Calculated properties

1. orthorhombic SiPS(001) surface (space group Pnna), against: water: r²SCAN+rVV10 ionization potential (semilocal DFT) 5.93 eV, electron affinity Eea calculated with a semilocal XC functional 3.79 eV
2. LiCu2I3 (space group P3m1): r²SCAN+rVV10 atomic volume 28 Å³/atom
3. LaLuSe3 (space group Cmcm): r²SCAN atomic volume 27 Å³/atom
4. orthorhombic BaLa₂Al₂Ge₂ (space group Imm2): r²SCAN formation energy -0.7 eV atom⁻¹
5. WOS2 (space group C2221): r²SCAN+D4 total magnetic moment per atom 0.0 μ_B/atom
6. cubic ReTeS (space group F4̄3m): HSE06 calculated band gap 0.6 eV
7. Si: the Si(001) surface with 2 Br and 1 H added, and 2 Si removed, structure b3232c: PBEsol energy relative to the starting structure -0.03 eV
8. cubic CuZn₃Te₄ (space group P4̄3m): PBE atomic volume 28 Å³/atom
9. rhombohedral Pb₂TeS (space group R3̄m): r²SCAN+rVV10 total magnetic moment per atom 0.0 μ_B/atom
10. ThRh3B (space group Pm-3m): r²SCAN+rVV10 bulk modulus (K) 212 GPa, modulus of elasticity in shear 70 GPa, tensile modulus 188 GPa
11. Zn-MOF-74 with Cu substituted at 3 of the six metal sites and N on the linker rings: PBE-D4 −ΔE_ads(PH₃) 79.6 kJ mol⁻¹, density ρ 1.35 g/cc, diameter of the largest sphere that fits in the pores 11.2 Å, Df 10 Å
12. orthorhombic HfBeBi (space group Cmcm): r²SCAN+rVV10 atomic volume 21 Å³/atom
13. rock-salt EuS: r²SCAN density ρ 6.03 g/cc, signed distance to the hull of all other phases (positive above) -540 meV per atom, cohesive energy Ec 5.02 eV atom⁻¹, electronic density of states at the Fermi level N(EF) 0.33 per eV per atom; vs measured: density 5.7 g/cm³ (cubic), cohesive energy 204.8 kcal/mol (298 K)
14. cubic UCo (space group Pm3̄m): r²SCAN max. atomic moment 2.24 μ_B, magnetisation μ0M 0.50 T, magnitude of the spin polarisation P at the Fermi energy 52 %
15. cubic Sr₂MnFeO₆ (space group Fm3̄m): r²SCAN+U density ρ 5.57 g/cc, signed distance to the hull of all other phases (positive above) 26 meV per atom, electronic density of states at the Fermi level N(EF) 0.31 per eV per atom
16. rhombohedral Hf₂TaSe₂S₄(0001) surface (space group R3̄m): r²SCAN surface energy per unit area 0.0 J/m²
17. Föppl-structure Li₂O₂, point defect Hᵢ: the study of a defect in DD-RSH-CAM (on r²SCAN's structures) donor ionisation energy EC − ED calculated with DD-RSH-CAM 5.50 eV, EA − E_VBM of the defect (DD-RSH-CAM) 3.17 eV, distance of the deepest charge transition level from the closer band edge, calculated with DD-RSH-CAM 3.17 eV
18. SnS with Na impurities at 10^18.6 cm⁻³, grown at 400 °C under conditions corresponding to 0.9 on a scale from anion-poor (0) to anion-rich (1): HSE (33% exact exchange) thermal ionisation energy of the acceptor 0.00140 eV
19. B1 MgSe: r²SCAN+rVV10 atomic volume 20 Å³/atom
20. trigonal Gd₂O₂Se (space group P3̄m1): r²SCAN calculated smallest valence-to-conduction band separation at the same k-point 2.56 eV; vs measured: optical gap 3.6 eV (roughly, at an unstated temperature, on a powder)
21. ilmenite-type ZnSiO₃: DD-r²SCANH with spin-orbit coupling calculated band gap 7.5 eV
22. trigonal Ir₃PtB (space group P3̄m1): r²SCAN formation energy -0.1 eV atom⁻¹
23. orthorhombic Nd₃Cu₄Ge₄ (space group Immm): r²SCAN density ρ 7.86 g/cc, signed distance to the hull of all other phases (positive above) 15 meV per atom, electronic density of states at the Fermi level N(EF) 0.21 per eV per atom
24. rhombohedral ZnSi₇AsP (space group R3m): r²SCAN atomic volume 20 Å³/atom